Calculated properties

PBEsol predicts that rhombohedral TlCrF6 (R-3) (+1.5% equibiaxial strain in (0001)) has a largest spin moment on one atom of 2.708 μB, a magnetocrystalline anisotropy (positive for an easy axis) of -0.002 meV/atom, a magnetocrystalline anisotropy per volume (positive for an easy axis) of -0.028 MJ/m³, an orbital moment of the most magnetic element of -0.045 μB, an energy relative to the unstrained cell of -0.099 meV/atom and a mean in-plane stress, positive in tension of 0.427 GPa.
PBE+U predicts that orthorhombic Tl2MnNiF7 (Imma) has a largest spin moment on one atom of 3.830 μB.
HSE06+D3(BJ) gives orthorhombic HoSCl (Pmmn) a largest spin moment on one atom of 3.950 μB.
HSEsol gives hexagonal V3Se4Te2 (P-6m2) a largest spin moment on one atom of 1.428 μB.
HSE06 gives monoclinic LiLa2RuO6 (C2/m) a largest spin moment on one atom of 2.126 μB. Measurements on LiLa2RuO6 (P21/c) find an ordered moment of 2.2 μB (powder, for Ru, neutron diffraction).
r2SCAN+SOC gives cubic IrCo3 (Pm-3m) (in the IrPd3 lattice) a largest spin moment on one atom of 2.203 μB and a largest orbital moment on one atom, in size of 0.181 μB.
r2SCANh predicts that tetragonal Zn4MnSe4Te (I-4) has a largest spin moment on one atom of 4.476 μB.
PBEsol predicts that tetragonal Pr2Zr2O5S2 (I4/mmm) has a largest spin moment on one atom of 1.901 μB.
M06-SX gives K2BaIrO4 (I-4m2) (+1% biaxial strain in the (001) plane) a largest spin moment on one atom of 1.841 μB.
PBEsol+SOC predicts that Ti2I5Br (Cm) has a largest spin moment on one atom of 0.889 μB and a largest orbital moment on one atom, in size of 0.049 μB.
HSE06 predicts that orthorhombic PdCrO4 (Cmmm) (FM configuration) has a largest spin moment on one atom of 1.995 μB.
PBEsol+SOC gives hexagonal NaPuCO5 (P63/mmc) (+3.6% equibiaxial strain in (11-20)) a largest spin moment on one atom of 2.973 μB and a largest orbital moment on one atom, in size of 2.186 μB.